Formula; Symmetry; System; Method; Result; measured
PbS; Cmcm; -; r²SCAN+rVV10; "lattice constant a 4.134 Å; lattice constant b 11.75 Å; lattice constant c 4.264 Å; density 7.675 g/cm³; mean distance to the nearest neighbour 2.685 Å; shortest distance from Pb to its first shell of neighbours 2.685 Å"; PbS (cubic, Fm-3m): density = 7500 kg/m³ (299 K)
GaIn4AsSb4; R3m; +1.5% uniaxial strain along [0001]; DFT-r2SCAN; "lattice constant a 4.510 Å; lattice constant c 56.29 Å; density 5.482 g/cm³; mean distance to the nearest neighbour 2.755 Å; shortest distance from In to its first shell of neighbours 2.667 Å; longest distance from In to its first shell of neighbours 2.850 Å"; -
Sb4 Te3; R-3m; -; DFT-r2SCAN; "lattice constant a 4.320 Å; lattice constant c 43.11 Å; density 6.218 g/cm³; mean distance to the nearest neighbour 3.012 Å"; a = 4.26, c = 41.55 Å (laitakarite type)
A-type Y2O3; -; uniaxial strain ∥ [1-100]: -3.6%; DFT-HSE06; "lattice constant a 3.572 Å; lattice constant c 5.890 Å; density 5.594 g/cm³; mean distance to the nearest neighbour 2.227 Å; shortest distance from Y to its first shell of neighbours 2.181 Å; longest distance from Y to its first shell of neighbours 2.638 Å"; unstrained Y2O3 (bixbyite, Ia-3): density = 5.06 g/cm³ (single crystal)
Mn1 Se5 Ta1; P21/m; spin-paired calculation; r²SCAN+rVV10; "lattice constant a 9.131 Å; lattice constant b 3.482 Å; lattice constant c 10.56 Å; density 7.229 g/cm³; mean distance to the nearest neighbour 2.419 Å"; -
Bi2 O9 Si3; P63/m; uniaxial strain ∥ [1-100]: -1.2%; DFT-r2SCAN; "lattice constant a 6.775 Å; lattice constant c 9.569 Å; density 5.607 g/cm³; mean distance to the nearest neighbour 1.695 Å; shortest distance from Si to its first shell of neighbours 1.612 Å; longest distance from Si to its first shell of neighbours 1.649 Å"; -
Mo1 Ta2 W4; R-3m; uniaxial strain ∥ [0001]: +2.4%; DFT-r2SCAN; "lattice constant a 4.477 Å; lattice constant c 20.03 Å; density 17.09 g/cm³; mean distance to the nearest neighbour 2.735 Å; shortest distance from Mo to its first shell of neighbours 2.750 Å; longest distance from Mo to its first shell of neighbours 2.829 Å"; -
Rb1 Sc5 Te8; C2/m; uniaxial strain ∥ [100]: -1%; DFT-r2SCAN; "lattice constant a 21.31 Å; lattice constant b 4.193 Å; lattice constant c 10.37 Å; density 4.923 g/cm³; mean distance to the nearest neighbour 2.962 Å; shortest distance from Rb to its first shell of neighbours 3.937 Å"; Rb1 Sc5 Te8 (C2/m): a = 21.306, b = 4.139, c = 10.22 Å (on the paper's own axes)
Ir1 La2 O5; I4/m; at 7.5 GPa; DFT-r2SCAN; "lattice constant a 9.007 Å; lattice constant c 5.551 Å; density 8.112 g/cm³; mean distance to the nearest neighbour 2.082 Å; shortest distance from Ir to its first shell of neighbours 1.919 Å; longest distance from Ir to its first shell of neighbours 1.919 Å"; -
Al4 As4 B3 P3; R3m; uniaxial strain ∥ [0001]: +1.5%; DFT-r2SCAN; "lattice constant a 3.662 Å; lattice constant c 65.59 Å; density 3.485 g/cm³; mean distance to the nearest neighbour 2.205 Å; shortest distance from P to its first shell of neighbours 2.202 Å; longest distance from P to its first shell of neighbours 2.395 Å"; -
Hg1 Mg3 Se8 Zn4; P3m1; biaxially strained by -2% in the (0001) plane; DFT-HSE06; "lattice constant a 4.052 Å; lattice constant c 27.50 Å; density 4.955 g/cm³; mean distance to the nearest neighbour 2.491 Å; shortest distance from Zn to its first shell of neighbours 2.462 Å; longest distance from Zn to its first shell of neighbours 2.483 Å"; -
TaNbSi3C5; P3m1; -2% uniaxial strain along [1-100]; DFT-r2SCAN; "lattice constant a 3.142 Å; lattice constant c 13.62 Å; density 5.890 g/cm³; mean distance to the nearest neighbour 1.929 Å; shortest distance from C to its first shell of neighbours 1.875 Å; longest distance from C to its first shell of neighbours 2.153 Å"; -
Ni5Co2Sn; I4/mmm; at 2.5 GPa; DFT-PBEsol; "lattice constant a 3.565 Å; lattice constant c 14.23 Å; density 9.731 g/cm³; mean distance to the nearest neighbour 2.442 Å; shortest distance from Sn to its first shell of neighbours 2.521 Å; longest distance from Sn to its first shell of neighbours 2.615 Å"; -
distorted-rutile NbO2; I41/a; -; DFT-r2SCAN; "lattice constant a 13.73 Å; lattice constant c 5.989 Å; density 5.880 g/cm³; mean distance to the nearest neighbour 1.954 Å"; a = 13.698, c = 5.976 Å (diffraction), density = 5.9 g/cm³ (tetragonal, theoretical density)
Al4 Ga3 In1 N8; P3m1; -; DFT-HSE06; "lattice constant a 3.181 Å; lattice constant c 20.72 Å; density 4.973 g/cm³; mean distance to the nearest neighbour 1.915 Å; shortest distance from Al to its first shell of neighbours 1.867 Å; longest distance from Al to its first shell of neighbours 1.923 Å"; -
MnP-type ZrTe; Pnma; at 1 GPa; DFT-r2SCAN; "lattice constant a 7.417 Å; lattice constant b 3.793 Å; lattice constant c 6.972 Å; density 7.410 g/cm³; mean distance to the nearest neighbour 2.878 Å; shortest distance from Te to its first shell of neighbours 2.878 Å"; ZrTe (Pnma): a = 7.391, b = 3.772, c = 6.943 Å (293 K, diffraction, on the paper's own axes)
Co4 Ir1; C2/m; -; DFT-PBEsol; "lattice constant a 8.321 Å; lattice constant b 2.553 Å; lattice constant c 6.124 Å; density 12.71 g/cm³; mean distance to the nearest neighbour 2.440 Å; β of the conventional cell 120.7 °"; -
Co1 Cu2 S4 Sn1; Fmm2; -; DFT-PBEsol; "lattice constant a 7.525 Å; lattice constant b 7.559 Å; lattice constant c 10.48 Å; density 4.827 g/cm³; mean distance to the nearest neighbour 2.251 Å"; Co1 Cu2 S4 Sn1 (tetragonal, I-42m): density = 4.577 g/cm³ (calculated from lattice parameters, X-ray)
Ag1 Al1 Se4 Sn1; I-4; -; DFT-HSE06; "lattice constant a 6.014 Å; lattice constant c 10.72 Å; density 4.879 g/cm³; mean distance to the nearest neighbour 2.461 Å"; -
W3MoS7Te; P3m1; -; r²SCAN+D3(BJ); "lattice constant a 3.210 Å; lattice constant c 25.20 Å; density 7.379 g/cm³; mean distance to the nearest neighbour 2.434 Å"; -
Cl10 H6 Pb4 Si4; P-1; -; r²SCAN+D3(BJ); "lattice constant a 6.801 Å; lattice constant b 9.556 Å; lattice constant c 9.792 Å; density 3.511 g/cm³; mean distance to the nearest neighbour 1.935 Å; shortest distance from Cl to its first shell of neighbours 2.043 Å"; -
Al4 S1 Se4 Te1; Pmm2; -; DFT-r2SCAN; "lattice constant a 7.136 Å; lattice constant b 7.139 Å; lattice constant c 11.01 Å; density 3.454 g/cm³; mean distance to the nearest neighbour 2.369 Å; shortest distance from Al to its first shell of neighbours 2.220 Å"; -
Pb4Cd2Se5Te; P-3m1; -; DFT-r2SCAN; "lattice constant a 4.297 Å; lattice constant c 21.05 Å; density 7.776 g/cm³; mean distance to the nearest neighbour 3.013 Å"; -
Al1 Mn2; I4/mmm; biaxially strained by -1% in the (110) plane; DFT-r2SCAN; "lattice constant a 2.769 Å; lattice constant c 8.713 Å; density 6.803 g/cm³; mean distance to the nearest neighbour 2.374 Å; shortest distance from Al to its first shell of neighbours 2.481 Å; longest distance from Al to its first shell of neighbours 2.813 Å"; -